Crystal; Symmetry; System; lab value; Theory; Remark; Result
monoclinic ordered Mg0.5Cd0.5Se; No. 8; at a pressure of 1 GPa; -; GLLB-SC; -; calculated lowest direct band-gap energy E_dir 2.982 eV
tetragonal BInN2; No. 115; -; -; TPSSh; -; calculated lowest direct band-gap energy E_dir 1.472 eV
SiGe5N8; Cc; -; -; HSE12; -; calculated lowest direct band-gap energy E_dir 4.982 eV
ferroelectric LiNbO3; -; biaxial ε_∥ = +1%, (11-20) plane; unstrained LiNbO3 (R3c): smallest direct gap 4.12 eV (optical absorption); DD-r2SCANH; -; calculated lowest direct band-gap energy E_dir 5.829 eV
monoclinic Ag3Au3F2H4; No. 8; -; -; HISS; -; calculated lowest direct band-gap energy E_dir 1.846 eV
trigonal CdHg2Te3; No. 156; -; -; B3LYP; -; calculated lowest direct band-gap energy E_dir 0.494 eV
tetragonal O2TeY2; No. 139; -; -; SCAN0; -; calculated lowest direct band-gap energy E_dir 4.089 eV
rhombohedral AlBN2; No. 160; uniaxially strained by +0.75% along [0001]; -; TASK; -; calculated lowest direct band-gap energy E_dir 5.051 eV
chalcopyrite MgN2Si; No. 122; at a pressure of 5 GPa; MgN2Si (Pna21): smallest direct gap 6.35 eV (film, optical transmittance); GW (G0W0@HSE06); -; calculated lowest direct band-gap energy E_dir 5.446 eV
tetragonal CGe2Pt3Ti3; No. 119; -; -; PBEsol0; -; calculated lowest direct band-gap energy E_dir 2.150 eV
monoclinic ordered Zn0.5Cd0.25Hg0.25S0.75Se0.25; No. 6; -; -; PBEsol+U; -; calculated lowest direct band-gap energy E_dir 0.473 eV
TiSiC2; R3m; +2% biaxial strain in the (0001) plane, other dimensions held; -; HSE06; -; "calculated lowest direct band-gap energy E_dir 1.940 eV; strain energy per atom 13.47 meV atom⁻¹; mean in-plane normal stress in the tension-positive convention 8.925 GPa"
hexagonal CsO2Sc; No. 194; -; -; RS-DDH; -; calculated lowest direct band-gap energy E_dir 4.898 eV
cubic H6LaNaRu; No. 216; -; -; GW (G0W0@r2SCAN); -; calculated lowest direct band-gap energy E_dir 3.802 eV
trigonal ordered Ga0.25Al0.75N; No. 156; -; Ga0.25Al0.75N (alloy, P63mc): band gap 5.2 eV (film, doped, 295 K, photoluminescence); evGW0@PBEsol; -; calculated lowest direct band-gap energy E_dir 5.096 eV
rhombohedral ordered BiAsS0.5Te2.5; No. 160; -; -; LDA; -; calculated lowest direct band-gap energy E_dir 0.373 eV
CuHg2AlS4; I-42m; -; -; HSE06; -; calculated lowest direct band-gap energy E_dir 1.485 eV
tetragonal H5IrSr2; No. 107; uniaxially strained by +1.2% along [001]; -; rSCAN; -; calculated lowest direct band-gap energy E_dir 0.820 eV
triclinic OSSb2Se; No. 1; -; -; MS1; doubtful: the cells may differ in a second way, such as a distortion that only some of them made, so their differences needn't come from the stated change; calculated lowest direct band-gap energy E_dir 1.165 eV
Mg2VN3; C2/c; -; -; HSE06; -; calculated lowest direct band-gap energy E_dir 1.804 eV
monoclinic CSi; No. 12; -; CSi (3C, F-43m): smallest direct gap 6.0 eV (298 K); OFR2; -; calculated lowest direct band-gap energy E_dir 1.175 eV
tetragonal ordered Cs0.5K0.5NaS; No. 99; -; -; r2SCAN; -; calculated lowest direct band-gap energy E_dir 2.997 eV
orthorhombic HfMgO4Zn; No. 74; -; -; r2SCAN+rVV10; -; calculated lowest direct band-gap energy E_dir 3.869 eV
tetragonal ordered In0.25Ga0.5Al0.25As; No. 121; -; -; revM06; -; calculated lowest direct band-gap energy E_dir 2.817 eV
Ba3CaSe4; P4/mmm; -4.5% uniaxial strain along [110]; -; LDA; -; calculated lowest direct band-gap energy E_dir 1.575 eV
trigonal Li2NaP2Sc; No. 164; -; -; DD-RSH-CAM; -; calculated lowest direct band-gap energy E_dir 2.011 eV
Ga2BP3; P3m1; +2.4% uniaxial strain along [0001], other dimensions held; -; GLLB-SC; -; calculated lowest direct band-gap energy E_dir 1.575 eV
kesterite Ag2SnTe4Zn; -; under biaxial strain of +2.25% in the (001) plane, other dimensions fixed; -; evGW0@r2SCAN; -; calculated lowest direct band-gap energy E_dir 0.725 eV
MgAg2SnSe4; I-4; -; -; HSE06; -; calculated lowest direct band-gap energy E_dir 1.194 eV
rhombohedral AlAsCdSe; No. 160; biaxial ε_∥ = -3%, (0001) plane; -; B3PW91; -; calculated lowest direct band-gap energy E_dir 2.210 eV
LaH2Br; R-3m; -; -; HSE06+D3; -; calculated lowest direct band-gap energy E_dir 3.580 eV
AlSiS; R-3m; -0.75% biaxial strain in the (0001) plane; -; DD-PBE0; -; calculated lowest direct band-gap energy E_dir 2.260 eV